With PBE+U, we obtain for Cr2O3 (space group R-3c) (+2.25% uniaxial strain along [11-20]) a largest on-site spin moment of 2.918 μ_B. Measurements on unstrained Cr2O3 (R-3c) find an ordered moment of 2.48 μB (for Cr, spherical neutron polarimetry).
Calculations on CoFe (space group Cmmm) with PET-OMat-S (machine-learned potential) yield a volume of 11.4 A^3/atom. Measurements on CoFe (Pm-3m) find a volume of 11.66 Å³/atom (diffraction).
Calculations on ordered Hf0.5Zr0.5S2 (space group P-4m2) with HSE06@PBE yield a computed smallest direct gap of 1.869 eV.
With DFT-PBE, we obtain for GaAlAsSb (space group R3m) a lowest optical phonon frequency at Γ (imaginary shown as negative) of 55.64 cm^-1.
With DFT (r2SCAN), we obtain for ordered Sn0.5Si0.5O2 (space group P21/c) (+2.4% (001) biaxial strain) an orientationally averaged effective hole mass (harmonic average) of 1.508 m0, an energy difference ΔE with respect to the unstrained lattice of 13.41 meV per atom and a ⟨σ_∥⟩ (tension positive) of 9.126 GPa.
With DFT-PBE, we obtain for ilmenite-type LiNbO3 a ρ of 4.288 g/cm³, a mean nearest-neighbour (NN) spacing of 1.947 angstrom, a cell parameter a of 5.243 angstrom, a lattice parameter c of 14.43 angstrom and a shortest distance between niobium and a neighbouring atom of 1.893 angstrom. Experiment gives it a = 5.212, c = 14.356 Å (diffraction). Experiment gives LiNbO3 (R3c) a density of 4.63 g/cm³ (single crystal).
Calculations on CdSn3S3Te (space group Pmm2) with PET-OMat-S (machine-learned potential) yield an enthalpy of formation of -0.37 eV/atom.
With DFT-PBE, we obtain for Mg2FeB6 (space group C2/m) a net spin moment of 0.24 μ_B/atom.
With MACE-MPA-0 (machine-learned potential), we obtain for CrAl2N3 (space group Pmmn) (remark: not the ground state) an enthalpy of formation of -0.92 eV/atom.
With rev-vdW-DF2, we obtain for TaMoS2Te2 (space group P-6m2) (-1.6% uniaxial strain along [0001]) a mean ε_trans of 0.187 %.
With LAK, we obtain for Na2MgPb (space group P63/mmc) a volume of 29.6 A^3/atom. When it is measured, the volume is 28.75 Å³/atom (293 K, diffraction).
With DFT-PBE, we obtain for NaCu3O2 (space group R-3m) a volume of 15.3 A^3/atom.
With SevenNet-l3i5 (machine-learned potential), we obtain for ordered Sr0.5Ba0.5HfO3 (space group P4/mmm) an enthalpy of formation of -3.38 eV/atom.
Calculations on schuetteite (Hg3SO6) (space group P3121) (+1.2% (0001) biaxial strain) with r²SCAN+D3(BJ) yield a m_e* of 0.31 m0.
With PET-OMat-S+D3(BJ) (machine-learned potential), we obtain for RbCaBr2I (space group Pmma) (+2.4% [001] uniaxial strain, lateral dimensions fixed) an energy difference ΔE with respect to the unstrained lattice of 2.329 meV per atom and a σ_uniaxial (tensile > 0) of 0.775 GPa.
With PET-MAD-S 1.6 (machine-learned potential), we obtain for ordered Ge0.3Si0.7 (space group Imm2) a volume of 20.9 A^3/atom.
With PET-MAD-S 1.6 (machine-learned potential), we obtain for CsRbSCl6 (space group P42/mmc) a bulk modulus K of 13 GPa.
Calculations on a sheet of Bi3SbSe6 with DFT-PBEsol yield a VBM depth below vacuum of 5.77 eV.
With LAK, we obtain for CoNiSi2 (space group Pmn21) (on the lattice of PtNiSi2) a computed energy band gap of 0.00 eV.
Calculations on MoRe2O9 (space group P4/mmm) (+2% biaxial strain in the (100) plane, other dimensions held) with DFT-PBEsol (remark: doubtful) yield a density of states N(E) averaged over approximately E_F ± 0.4 eV of 0.181 states/eV per atom and an energy difference ΔE with respect to the unstrained lattice of 20.30 meV per atom.
Calculations on a sheet of SnCdSeTe with DFT-PBE (remark: doubtful) yield a CBM depth below vacuum of 3.78 eV.
With DFT-PBE, we obtain for Ti3SiGe4 (space group P-43m) (lattice fixed to that of Sn3SiGe4) a G_VRH of 7.43 GPa, a Young's modulus E in the Hill approximation of 20.84 GPa, an elastic tensor component C11 of 45.67 GPa, an elastic tensor component C12 of 30.96 GPa and an elastic tensor component C44 of 7.47 GPa.
With DFT-PBEsol, we obtain for 4H-SiC (space group P63mc) a computed energy band gap of 2.11 eV. When it is measured, the band gap is 3.26 eV (4H polytype).
Calculations on AuInPtSn (space group F-43m) with revPBE yield a volume of 20.6 A^3/atom.
With PBE+D3(BJ), we obtain for ordered NaCl0.5Br0.5 (space group R-3m) (+1% (10-10) biaxial strain) a volume of 24.1 A^3/atom.
With DFT-PBEsol, we obtain for ordered Sn0.25Ge0.75Se (space group Cm) an average nearest-neighbor distance at the 6-coordinate Se site of 2.843 angstrom.
Calculations on Al3As2Sb (space group I-4m2) with PET-MAD-S 1.6 (machine-learned potential) (remark: without LO-TO splitting) yield a highest phonon wavenumber at q = 0 (without LO–TO splitting) of 369 cm^-1.
With PBE+D3(BJ), we obtain for WVS4 (space group P-6m2) (-3% biaxial strain in the (10-10) plane) a density of states N(E) averaged over approximately E_F ± 0.2 eV of 0.364 states/eV per atom, a spin polarization around the Fermi energy of -30.64 %, a largest on-site spin moment of 0.501 μ_B, an energy difference ΔE with respect to the unstrained lattice of 15.60 meV per atom and a ⟨σ_∥⟩ (tension positive) of -5.298 GPa.
Calculations on Ga3Sc2AlPN5 (space group P3) (+3% (11-20) biaxial strain) with DFT-PBEsol yield a volume of 13.7 A^3/atom.
Calculations on CSi2 (space group P3m1) with PET-OMat-S (machine-learned potential) yield a bulk modulus K of 130 GPa.
Calculations on Pd3Nb2Se8 (space group Pbam) with DFT-PBE yield an orientationally averaged effective hole mass (harmonic average) of 0.832 m0.
Calculations on CeSi (space group Pnma) (ε_[010] = -3%, uniaxial) with CHGNet 0.3.0 (machine-learned potential) yield a volume of 22.7 A^3/atom. In experiments on unstrained CeSi (Pnma), the volume is 24.42 Å³/atom (diffraction).